indium gallium zinc oxide (R3m), Na_In, on 1 of 7 sublattice sites / HSE06 (remark: doubtful: it includes the strain energy of another functional's geometry) / energy of substitution: 5.59 eV
In2Al2BAs5 (Cm) / r2SCAN / V/N: 22.8 Å³/atom
Ti3Pd5 (P4/mmm), Li substituting for Ti (next to 9 Pd and 5 Ti), 1 in 12 / r2SCAN / cell length a: 3.246 Å / c-axis lattice parameter: 11.58 Å / average of the 14 shortest interatomic distances from the doping site: 2.915 Å / ΔV/V (per-atom volumes): -0.628 %
Mg3RuPd2Sn3 (P-62m), (10-10) surface, 6.6 Å film / PBEsol / electronic DOS in a window of about ±0.2 eV centered on the Fermi energy: 0.585 states/eV per atom
Hf3ZrSe6Te2 (P2/m), neutral Hf_Te, relative to the pure elements, supercell of 24 atoms / r2SCAN+D3(BJ) / E_form: 3.53 eV
Ru2Te3 (R-3) / BEEF-vdW / electronic DOS in a window of about ±0.4 eV centered on the Fermi energy: 0.815 states/eV per atom
Co2AgCu2Al5 (Cm) / EAM (force field) (remark: doubtful: it relaxed to a cell whose proportions differ from the given one's by over 8%) / V/N: 15.6 Å³/atom
K8Na3Tl13 (R-3m), neutral V_Tl (next to 5 K, 1 Na and 6 Tl), calculated in a cell of 24 atoms / r2SCAN (remark: doubtful: the average over energy may be far from the value at the Fermi level itself, and can even change the other way) / electronic DOS in a window of about ±0.4 eV centered on the Fermi energy: 0.385 states/eV per atom
Sc2TeS (P63/mmc) / MACE-MPA-0 (machine-learned potential) / bulk modulus B: 76 GPa
Hf3Zr4VN8 (R-3m), neutral vanadium-on-Zr antisite defect (site 2 of 2), calculated in a cell of 32 atoms / r2SCAN / spin polarisation of the electronic states near the Fermi level: -8.74 % / maximum site-projected spin moment: 2.055 μ_B
In4Al2P5As (Cm), neutral V_In (site 2 of 4), calculated in a cell of 48 atoms / HSE06 / calculated largest Eg near the Fermi energy: 0.817 eV / calculated energy gap between occupied and unoccupied states: 0.634 eV / total spin moment per cell: 3 μ_B / maximum site-projected spin moment: 0.460 μ_B
fergusonite YNbO4 (C2/c) / r2SCAN+D3(BJ) / calculated largest Eg near the Fermi energy: 4.132 eV / calculated energy gap between occupied and unoccupied states: 4.132 eV; vs experiment: band gap 4.56 eV (monoclinic fergusonite, powder, 300 K, diffuse reflectance)
Mg4RhNi (P4/mmm), (110) surface, film 4.4 angstroms in thickness / PBEsol / vacuum work function: 3.74 eV
Ir3B2 (Fdd2) / LDA / electronic DOS in a window of about ±0.4 eV centered on the Fermi energy: 0.585 states/eV per atom
Rb4AuI2Cl (P2/m), neutral I_Cl, calculated in a cell of 32 atoms / r2SCAN / calculated largest Eg near the Fermi energy: 3.720 eV / calculated energy gap between occupied and unoccupied states: 3.720 eV
Au3Cu3Ga (P63/m), (0001) surface, 11.2 Å film / vdW-DF3-opt1 / electronic DOS in a window of about ±0.2 eV centered on the Fermi energy: 0.344 states/eV per atom
HfZr4C4N (I4/mmm), (110) surface, film 4.6 angstroms in thickness / HSE06 / vacuum work function: 2.63 eV
Bi2SSeI2 (Pm) / LDA / directional harmonic mean hole mass ⟨1/mh*⟩⁻¹: 1.534 mₑ
monoclinic indium orthotantalate, Ca_In, on 1 of 4 sublattice sites / LDA (remark: doubtful: it includes the strain energy of another functional's geometry) / energy of substitution: -1.28 eV
PbSrHfS4 (Cmmm) / vdW-DF3-opt2 (remark: doubtful: it includes the strain energy of another functional's geometry) / E_f: -1.48 eV/atom
Hf3S5Te (P31m), neutral F_i, relative to the pure elements, supercell of 27 atoms / SevenNet-l3i5 (machine-learned potential) (remark: doubtful: it includes the strain energy of another functional's geometry) / E_form: -2.26 eV
SrSnCdSb2 (Cmc21) / PBEsol / calculated band gap: 0.00 eV
ZrTiSe4 (P2/m), Zn substituting for Ti, 1 in 4 / HSE06 / electronic DOS in a window of about ±0.4 eV centered on the Fermi energy: 0.306 states/eV per atom
TiNb2Mo5 (I4/mmm) / r2SCAN / V/N: 16.2 Å³/atom